Calculated properties

At the SevenNet-0 (machine-learned potential) level, CaAlF₆ [Fm3̄m, No. 225] shows a bulk modulus K of 56 GPa. At the HSE06 level, the (010) surface of Ba₂In₂Bi₂P [C2/m, No. 12] (10.8 Å slab) (remark: doubtful) shows a DOS within ~0.2 eV of EF of 0.248 states/eV per atom. At the PET-OMat-S (machine-learned potential) level, a calcium substitutional on magnesium (13-fold site) in Mg₂Ga [P6̄2m, No. 189] (1 in every 18 substituted) shows a substitution energy of -0.51 eV. According to r2SCAN+rVV10, Fe substituting for Mo in alpha-MoO3 [Pnma] (25% Fe) has a unit-cell parameter a of 13.31 angstrom, a unit-cell parameter b of 3.644 angstrom, a length of lattice vector c of 3.962 angstrom, a mean distance between the dopant and its 4 nearest neighbours of 1.738 angstrom and a volume change per atom of -2.861 %. At the r2SCAN level, Au₆CuAgSn₆ [R3, No. 146] shows a volume of 22.8 Å^3/atom. At the PBEsol level, the (001) surface of MgSnGe₂O₆ [C2/c, No. 15] (10.7 Å slab) shows a surface energy per unit area of 0.69 J m-2. According to PET-MAD-S 1.6 (machine-learned potential), Fr5RbH2Cl4 [Cm] (close pair) has a pair interaction energy (negative = attractive) of 0.031 eV. According to DD-RSH-CAM, a platinum substitutional on lead in clausthalite (lead selenide) (3.7% Pt-doped) has a calculated widest gap in the density of states around EF of 1.035 eV, a calculated energy gap between occupied and unoccupied states of 1.035 eV, a net spin magnetization integrated over the cell of 2 μ_B and a maximum local spin moment of 0.975 μ_B. Experiment gives undoped PbSe (NaCl type, Fm-3m) a band gap of 0.26 eV (at L). At the LDA level, SnGeIn₄Te₈ [P2/m, No. 10] shows a DOS within ~0.4 eV of EF of 0.306 states/eV per atom. At the HSE06 level, Fe₃NiGa₁₂ [Amm2, No. 38] shows a magnetic moment per atom of 0.12 μ_B/atom. At the HSE12s level, a neutral antimony antisite on the indium site in Ni₆In₂BiSb [P6̄m2, No. 187] (30 atoms/cell) shows a DOS within ~0.4 eV of EF of 0.386 states/eV per atom. At the rev-vdW-DF2 level, Mg5PtZn4 [P4/mmm] (remark: doubtful) shows a DOS within ~0.4 eV of EF of 0.263 states/eV per atom. At the r2SCAN level, a hafnium substitutional on tantalum in Ta₂V₃Rh [P6₃/mmc, No. 194] (1 in every 12 substituted) shows a DOS within ~0.4 eV of EF of 0.888 states/eV per atom. At the r2SCAN level, the (100) surface of ScInZnSe₃ [P2₁/m, No. 11] (14.6 Å slab) shows a surface energy per unit area of 0.31 J m-2. According to r2SCAN, a phosphorus substitutional on sulfur (5-fold site) in LaAuS₂ [Pbcm, No. 57] (1 in every 16 substituted) has a net spin magnetization integrated over the cell of 1 μ_B and a maximum local spin moment of 0.247 μ_B. According to PBEsol, Mo₆Cr₇ [R3̄m, No. 166] has a DOS within ~0.4 eV of EF of 1.126 states/eV per atom, an arithmetic mean of the Voigt and Reuss shear moduli of 84.13 GPa, a Hill-averaged Young's modulus of 229.2 GPa, an elastic stiffness constant C11 of 400.7 GPa, an elastic stiffness constant C12 of 235.9 GPa and an elastic stiffness constant C13 of 195.6 GPa. At the HSE06 level, the (100) surface of In4GaNAs4 [I-4] (13.6 Å film) shows an E_vac − E_VBM of 5.30 eV. At the r2SCAN+D4 level, the (100) surface of LaBiO₂Te [I4mm, No. 107] (6.1 Å slab) shows an E_vac − E_VBM of 4.60 eV. According to r2SCAN, the (010) surface of La₂Co₂Ge₂N [C2/m, No. 12] (7.9 Å slab) has an E_vac − EF of 3.72 eV. According to MS-B86bl, Hf6MnAs2 [P-62m] (remark: doubtful: it includes the strain energy of another functional's geometry) has a formation energy of -0.61 eV per atom. According to PBEsol, the (100) surface of Rh₃GeBi₂ [Cmc2₁, No. 36] (5.8 Å slab) has a DOS within ~0.2 eV of EF of 0.707 states/eV per atom. According to r2SCAN, a tungsten substitutional on lutetium in zircon-type lutetium orthovanadate (1 in every 6 substituted) has a calculated widest gap in the density of states around EF of 2.366 eV and a calculated energy gap between occupied and unoccupied states of 0.366 eV. When LuVO4 (I41/amd) is measured, the optical gap is 3.76 eV (at an unstated temperature, by optical absorption, on a single crystal). At the r2SCAN+rVV10 level, the (100) surface of Ta₃W₂Mo₂ [P1̄, No. 2] (8.1 Å slab) shows an E_vac − EF of 4.09 eV. At the PBEsol level, a (11-20) film of BaSrCuGe (about 9 Å thick (on the ordered crystal's own axes), with Li for the outermost Ba) shows an average nearest-neighbor distance of 2.655 angstrom, a height difference Δz between the highest and lowest atoms of 6.530 angstrom and a first-neighbor distance from a substitutional site to the film's host atoms of 2.613 angstrom. According to r2SCAN+D4, the (110) surface of La₅Cu₄Zn [P4/mmm, No. 123] (5.1 Å slab) has a DOS within ~0.2 eV of EF of 1.188 states/eV per atom. According to HSE12s, an aluminum substitutional on silicon (site 4 of 4) in HfSi₂C₃ [P3m1, No. 156] (6.25% Al-doped) has a calculated energy gap between occupied and unoccupied states of 0.000 eV. According to PBEsol, Cl substituting for P in TiPt5P [P4/mmm] (1 in 4) has a substitution energy of 3.88 eV. At the r2SCAN level, the (110) surface of Sc3Zr [P4/mmm] (4.5 Å film) shows an E_vac − EF of 3.01 eV. According to r2SCAN, Ge substituting for P in InAlPAs [P-4m2] (1 in 8) has a unit-cell parameter a of 4.080 angstrom, a length of lattice vector c of 11.73 angstrom, a mean distance between the dopant and its 4 nearest neighbours of 2.542 angstrom and a volume change per atom of 0.864 %. At the r2SCAN level, As substituting for Te (next to 3 Hf) in a sheet of Hf3TiTe8 (1 in 24) shows a calculated energy gap between occupied and unoccupied states of 0.000 eV. According to HSE12s, the (11-20) surface of SrCa2Zn2Si2 [R-3m] (6.3 Å film) has an E_vac − EF of 3.48 eV. At the PBEsol level, Mg2Sn5 [P4/mbm] shows a bulk modulus K of 50 GPa.